Al3BAs4 [P-43m] by PET-OMat-S (machine-learned potential) => bulk modulus 76 GPa
intermetallic Co<sub>2</sub>CuAl<sub>3</sub> [C2/m, No. 12] by PET-OMat-S (machine-learned potential) => bulk modulus 132 GPa
indium gallium phosphide In<sub>2</sub>GaP<sub>3</sub> [I-4m2, No. 119] by LDA => bulk modulus 76 GPa
MgZnO2 [P3m1] by rigid-ion Morse (force field) => bulk modulus 134 GPa
tin lead silicide SnPbSi<sub>14</sub> [P-42m, No. 111] by PET-OMat-S (machine-learned potential) => bulk modulus 76 GPa
cadmium mercury sulfide CdHg<sub>2</sub>S<sub>3</sub> [Cm, No. 8] by Stillinger-Weber (force field) => bulk modulus 66 GPa
CoF2 [P42/mnm] by SevenNet-l3i5 (machine-learned potential) => bulk modulus 94 GPa; vs experimental value: bulk modulus 108.7 GPa
mercury palladium silicide HgPdSi<sub>2</sub> [Cmcm, No. 63] by PET-OMat-S (machine-learned potential) => bulk modulus 87 GPa
intermetallic Li<sub>2</sub>PbGa [P4/mmm, No. 123] by PET-OMAD-S (machine-learned potential) => bulk modulus 34 GPa
SnSi7 [Amm2] by GFN1-xTB (tight binding) => bulk modulus 80 GPa
titanium diselenide (TiSe<sub>2</sub>) [P-3m1, No. 164], on the lattice of HfSe2 by optB88-vdW => bulk modulus 15 GPa
Cs<sub>4</sub>MgAs<sub>2</sub>Cl<sub>12</sub> [R-3m, No. 166] by SevenNet-0 (machine-learned potential) => bulk modulus 9 GPa
intermetallic Mo<sub>3</sub>Ru<sub>3</sub>Al<sub>5</sub> [Cm, No. 8] by PET-OMat-S (machine-learned potential) => bulk modulus 163 GPa
intermetallic Ta<sub>2</sub>Al<sub>3</sub> [P4/m, No. 83] by PET-OMat-S (machine-learned potential) => bulk modulus 141 GPa
intermetallic FeCo<sub>2</sub>Ni [P3m1, No. 156] by MACE-MPA-0 (machine-learned potential) => bulk modulus 175 GPa
intermetallic PbBi [P4/mmm, No. 123], on the lattice of NaBi by PBE => bulk modulus 68 GPa
YbNiSb half-Heusler by PET-OMat-S (machine-learned potential) => bulk modulus 95 GPa
Ga<sub>6</sub>AsSb<sub>5</sub> [P3m1, No. 156] by SevenNet-0 (machine-learned potential) => bulk modulus 43 GPa
Zr3Ge3N8 [R-3m] by PBE => bulk modulus 189 GPa
Zn<sub>4</sub>Se<sub>3</sub>Te [Pmm2, No. 25] by Stillinger-Weber (force field) => bulk modulus 73 GPa
MgGa<sub>2</sub>GeN<sub>4</sub> [I-4, No. 82] by PBEsol => bulk modulus 174 GPa
Ga<sub>2</sub>PAs [P3m1, No. 156] by GFN1-xTB (tight binding) => bulk modulus 63 GPa
indium gallium aluminum antimonide In<sub>4</sub>GaAlSb<sub>6</sub> [Cm, No. 8] by PET-OMat-S+D3(BJ) (machine-learned potential) => bulk modulus 45 GPa
Al<sub>4</sub>As<sub>3</sub>P [P-43m, No. 215] by PET-OMat-S+D3(BJ) (machine-learned potential) => bulk modulus 76 GPa